DFT results

At the DFT (PBEsol) level, NbTaW2 [P4/mmm] (remark: without LO-TO splitting) shows a top zone-centre optical mode of 242 1/cm.
At the DFT (PBE) level, ZnHgSe2 [P3m1] shows an E_form of -0.44 eV/atom.
According to DFT (PBE), zinc-blende AlAs [F-43m] has a cell volume per atom of 23.5 A^3/atom. Experimentally, AlAs (F-43m) has a volume of 22.67 Å³/atom (diffraction).
At the DFT (PBEsol) level, NaCl-type tin(II) selenide (remark: without LO-TO splitting) shows a top zone-centre optical mode of 35 1/cm.
At the DFT-LDA level, aluminium (biaxially strained by +0.8% in the (111) plane) shows a cell volume per atom of 15.9 A^3/atom. Experiment gives unstrained Al (Fm-3m) a volume of 16.60 Å³/atom (diffraction).
According to DFT (PBEsol), CdZnSe2 [P-4m2] has a frequency of the lowest Γ-point optical mode (negative values denote imaginary frequencies) of 52.47 1/cm.
At the DFT (PBEsol) level, WHfC2 [P-6m2] shows a cell volume per atom of 11.4 A^3/atom.
At the PET-MAD-S 1.6 (machine-learned potential) level, HgAl2Se4 [I-4] (lattice fixed to that of HgAl2S4) shows a Hill shear modulus of 23.71 GPa, a VRH Young's modulus of 64.06 GPa, an elastic stiffness c11 of 94.68 GPa, an elastic stiffness c12 of 52.14 GPa, an elastic stiffness c13 of 65.54 GPa and an elastic stiffness c33 of 88.29 GPa.